First-principles data

MEAM (force field) gives Fe3Co5 (space group Amm2, orthorhombic) (biaxially strained by -2.4% in the (001) plane) an atomic volume of 11.1 Å3/atom.

DFT-PBEsol gives dimanganese boride (space group I4/mcm, tetragonal) (in the Ni2B lattice) a DOS within ~0.2 eV of EF of 0.942 states/eV per atom.

rVV10 predicts that boron nitride (space group Fmm2, orthorhombic) (remark: doubtful) has a unit-cell edge length b of 6.642 Å.

DFT (r2SCAN) gives LuVMo2 (space group P2/m, monoclinic) an E_form of 0.29 eV per atom.

EAM (force field) gives CoPd3Ni2 (space group C2/m, monoclinic) an atomic volume of 13.2 Å3/atom.

PET-OMat-S+D3(BJ) (machine-learned potential) gives W2S3Se (space group P2/m, monoclinic) an E_form of -0.85 eV per atom.

PET-MAD-S 1.6 (machine-learned potential) predicts that Hf2Ta3C5 (space group R-3m, rhombohedral) has a bulk modulus K of 246 GPa.

PET-MAD-S 1.6 (machine-learned potential) gives Sr2TiSnO6 (space group P4/mmm, tetragonal) (P4/mmm chemical order, 67% hetero-pairs) a relative energy E_rel (reference: Fm-3m ordering) of 6.766 meV per atom.

DFT-PBE gives a freestanding sheet of niobium dioxide an average distance from each atom to its closest neighbor of 2.082 Å, a vertical distance between the top and bottom atoms of 2.354 Å, a lattice parameter along the a axis of 2.976 Å and a mean distance between the oxygen site and the 3 closest atoms of 2.082 Å.

PET-OMat-S (machine-learned potential) predicts that AuAg2Pd3 (space group Amm2, orthorhombic) has a GH of 41.27 GPa and an isotropic Young's modulus in the Voigt–Reuss–Hill (VRH) scheme of 112.1 GPa.

RPBE gives WAs (space group P63mc, hexagonal) (remark: doubtful) an average Fermi velocity of 3.480 10⁵ m/s.

PBE+U gives MnSiO4 (space group P213, cubic) a largest atomic spin magnetic moment of 3.360 μ_B.

DFT-PBEsol gives WCu (space group R-3m) (-2.25% biaxial strain in the (0001) plane) a strain perpendicular to the (0001) plane of 1.170 %.

DFT-PBE gives W2MoO9 (space group Cmmm) a bulk modulus K of 172 GPa.

DFT (r2SCAN) gives Pd8Pb3Si (space group P-6m2, hexagonal) (4 GPa) a DOS within ~0.4 eV of EF of 0.426 states/eV per atom.

DFT-PBE gives a sheet of GeSSe (+2.4% uniaxial strain in its plane, at right angles to a shortest lattice vector, other dimensions held) (remark: doubtful) an electron affinity χ of 5.67 eV.

revPBE predicts that Pd3Hg (space group Pm-3m) has a calculated energy band gap of 0.00 eV.

DFT-PBE predicts that MnFePt (space group I4mm, tetragonal) has an atomic volume of 13.5 Å3/atom.

PBE+D3(BJ) predicts that MgTe (space group P63mc) (at 4.5 GPa) has a calculated min. direct gap of 2.766 eV. In the lab, MgTe (F-43m) at ambient pressure shows a band gap of 3.67 eV (2 K).

DFT-PBEsol predicts that Sr3ZnIrO6 (space group R-3c, rhombohedral) has an atomic volume of 13.4 Å3/atom.

PBE0@PBE predicts that Ba2ZnN2 (space group I4/mmm) (-1% biaxial strain in the (100) plane) has a calculated energy band gap of 1.80 eV.

DFT-PBEsol predicts that TaWMoN3 (space group R3, rhombohedral) has an atomic volume of 10.2 Å3/atom.

DFT-PBEsol gives sphalerite-type cadmium telluride (biaxially strained by -1.5% in the (001) plane) (remark: doubtful: the run may have ended in a false, metastable or unconverged electronic or spin state) a calculated min. direct gap of 0.598 eV. When unstrained CdTe (F-43m) is measured, the band gap is 1.44 eV.

rev-vdW-DF2 gives α-GeSe (space group Pnma) an E − E_rocksalt of 1.19 meV per atom.